Calculated properties

Crystal & Symmetry & Case & Functional & Result & expt. \\
\hline
K2ZnTe2 & P42/mcm & - & r2SCAN+rVV10 & density 3.84 g/cm³; cohesive energy 2.70 eV/atom & - \\
Ba6Mg2MnSnMo2O18 & Immm & - & r2SCAN meta-GGA & volume 13.2 Å³/atom & - \\
Bi2Se3 & P63mc & - & HSE06 hybrid DFT & calculated least direct gap 0.73 eV & Bi2Se3 (trigonal layered, R-3m): band gap = 0.2 eV (optical measurement) \\
InNZr$_{4}$ & P2/m & - & r2SCAN meta-GGA & formation energy -0.80 eV/atom & - \\
orthorhombic GeS & Pnma & temperature: 300, carriers: holes, doping: 19 & phonons at Γ and the response to a field (r2SCAN+rVV10) & static permittivity, as AMSET was given it 18.0; polar phonon's effective energy 36 meV & - \\
LaLuSe$_{3}$ & P2$_{1}$/m & - & HSE06 hybrid DFT & calculated band gap 1.64 eV & - \\
Na2CuAl3Si3 & Imm2 & - & r2SCAN meta-GGA & density 2.73 g/cm³; energy above competing phases 61 meV/atom; cohesive energy 3.52 eV/atom; states at Fermi level 0.16 per eV per atom & - \\
GaN$_{16}$Si$_{8}$TiW$_{3}$ & P$\bar{6}$m2 & - & r2SCAN meta-GGA & volume 11.9 Å³/atom & - \\